formula, space group, case, theory, result, observed
r-BN, R3m, "sheet, 4 layers", LDA (VWN), calculated band gap 3.87 eV, "BN (R3m): optical gap 6.15 eV (film, 1 layer, 4 K, deep-UV reflectance contrast)"
MnP-type PdSi(100) surface, -, 13.9-Å-thick slab, PBEsol, work function 4.95 eV, -